PET-MAD-S 1.6 (machine-learned potential) gives NaLiTa2O4 (P-3m1) a mean atomic volume of 10 Å³ per atom.

When Mg2Pb (Fm-3m) is measured, the volume is 26.62 Å³/atom (diffraction). PET-MAD-S 1.6 (machine-learned potential) gives Mg2Pb (Fm-3m) a mean atomic volume of 27 Å³ per atom.

DFT (LDA) gives CdHgAsI (R3m) (-3% biaxial strain in the (0001) plane) a mean atomic volume of 30 Å³ per atom.

DFT-PBE predicts that ZrTiSi2 (P21/m) (+3% biaxial strain in the (100) plane) has a mean atomic volume of 17 Å³ per atom.

PBE+U predicts that Sr2TiSnO6 (P4/mmm) (at 2 GPa) has a mean atomic volume of 13 Å³ per atom.

SCAN predicts that LaZnPO (P4/nmm) has a mean atomic volume of 18 Å³ per atom.

rev-vdW-DF2 gives CsSnBrI2 perovskite (P4/mmm) (-0.75% biaxial strain in the (001) plane) a mean atomic volume of 46 Å³ per atom.

DFT-PBEsol predicts that PbAlGeH (P3m1) has a mean atomic volume of 18 Å³ per atom.

PET-OMAD-S (machine-learned potential) predicts that MgNa2SnSe4 (C2/m) has a mean atomic volume of 23 Å³ per atom.

PBE+D3(BJ) predicts that Hf2SSe3 (P-3m1) (+2% biaxial strain in the (0001) plane) has a mean atomic volume of 24 Å³ per atom.

PET-OMat-S (machine-learned potential) gives CrMoO6 (P4/mmm) a mean atomic volume of 13 Å³ per atom.

LAK gives Sn2Ge3C3 (P3m1) a mean atomic volume of 18 Å³ per atom.

DFT-PBE gives InGaAl2N4 (Ama2) a mean atomic volume of 12 Å³ per atom.

PET-OMat-S (machine-learned potential) gives ThC12 (Fm-3m) a mean atomic volume of 8 Å³ per atom.

DFT (LDA) gives SnSiC2 (P-4m2) a mean atomic volume of 12 Å³ per atom.

Measurements on LaSb (Fm-3m) find a volume of 33.93 Å³/atom (diffraction). DFT-PBE gives B1 LaSb a mean atomic volume of 35 Å³ per atom.

PET-MAD-S 1.6 (machine-learned potential) gives CsKNO8I (I-4m2) (-1.2% uniaxial strain along [110]) a mean atomic volume of 18 Å³ per atom.

PBE+D3(BJ) gives W4S5Se3 (Pm) (Pm order with 18% unlike pairs) a mean atomic volume of 18 Å³ per atom.

MACE-MPA-0 (machine-learned potential) gives Y5Si3C (P6_3/mcm) (+1.2% uniaxial strain along [1-100]) a mean atomic volume of 22 Å³ per atom.

As measured, Ta (Im-3m) has a volume of 18.06 Å³/atom (diffraction). DFT-PBEsol gives body-centered cubic Ta a mean atomic volume of 18 Å³ per atom.

In the lab, MgO (Fm-3m) shows a volume of 9.35 Å³/atom (300 K, diffraction). DFT-PBEsol predicts that B4 MgO has a mean atomic volume of 12 Å³ per atom.

rev-vdW-DF2 predicts that GeSiC2 (P-6m2) has a mean atomic volume of 15 Å³ per atom.

SevenNet-l3i5 (machine-learned potential) gives La4BiSb (Cmmm) a mean atomic volume of 34 Å³ per atom.

DFT-PBE gives InGa2As2Sb (P3m1) a mean atomic volume of 28 Å³ per atom.

DFT-PBE gives Ca3LaPb8 (P-4m2) a mean atomic volume of 34 Å³ per atom.

PET-OMat-S (machine-learned potential) predicts that Co3NiIn2 (Amm2) (remark: doubtful: it relaxed to a cell whose proportions differ from the given one's by over 8%) has a mean atomic volume of 14 Å³ per atom.

When unstrained SnSe (Fm-3m) is measured, the volume is 27.27 Å³/atom (diffraction). PET-OMat-S (machine-learned potential) gives rock-salt SnSe (Fm-3m) (+2.4% biaxial strain in the (110) plane) a mean atomic volume of 29 Å³ per atom.

DFT (r2SCAN) gives WAl5 (P6322) a mean atomic volume of 15 Å³ per atom.

SevenNet-0 (machine-learned potential) predicts that MgZnSn4O10 (Amm2) has a mean atomic volume of 14 Å³ per atom.

PBE+D3(BJ) gives In2SSe2 (P-3m1) (+2% biaxial strain in the (0001) plane) a mean atomic volume of 25 Å³ per atom.

When Ru (P63/mmc) at ambient pressure is measured, the volume is 13.57 Å³/atom (diffraction). DFT-PBE gives body-centered cubic Ru (at 4 GPa) a mean atomic volume of 14 Å³ per atom.

DFT (r2SCAN) predicts that PbSi2Ge3 (I-4m2) has a mean atomic volume of 24 Å³ per atom.